DFT results

Crystal  Symmetry  Case  Functional  Remark  ω_max(Γ) [cm⁻¹]  experiment
BaHfO6PbSr  F-43m  -  SevenNet-l3i5 (machine-learned potential)  without LO-TO splitting  751  -
Al3As2GaP2  Pm  -  PBE  without LO-TO splitting  421  -
cinnabar HgTe  -  -  MACE-MPA-0 (machine-learned potential)  without LO-TO splitting  166  HgTe (zinc blende, F-43m): highest zone-centre phonon = 116 cm⁻¹ (film, 1.5 K, resonant Raman scattering)
SnS2  -  sheet  MACE-MPA-0 (machine-learned potential)  without LO-TO splitting  319  -
N5Ta4W  P-6m2  -  PET-OMat-S (machine-learned potential)  without LO-TO splitting  607  -
HfO4Si  P-4m2  -  PBE  without LO-TO splitting  752  HfO4Si (I41/amd): highest zone-centre phonon = 1022 cm⁻¹ (powder, Raman spectroscopy)
S4SnZr  -  isolated sheet  PBE  without LO-TO splitting  335  -
Ge2Pd3PtSi2  Amm2  -  MACE-MPA-0 (machine-learned potential)  without LO-TO splitting  288  -
InN2Sc  R-3m  -  PBEsol  without LO-TO splitting  580  -
SnCaHf2O6  Amm2  -  LDA  without LO-TO splitting  821  -
FeSi-type RuSi  -  +3% biaxial strain in the (001) plane, other dimensions held  PBEsol  without LO-TO splitting  421  -
Fe2Co3Ni3  P4mm  -  MACE-MPA-0 (machine-learned potential)  without LO-TO splitting  247  -
B2 NiGa  Pm-3m  -  r²SCAN  without LO-TO splitting  213  -
MoSe2Te2W  P3m1  +0.75% biaxial strain in the (0001) plane  PBE+D3(BJ)  without LO-TO splitting  318  -
O6Pb2SnZr  P4/mmm  -  PBE  without LO-TO splitting  716  -
InNPSc  P3m1  on the lattice of InScNAs  PBE  without LO-TO splitting  432  -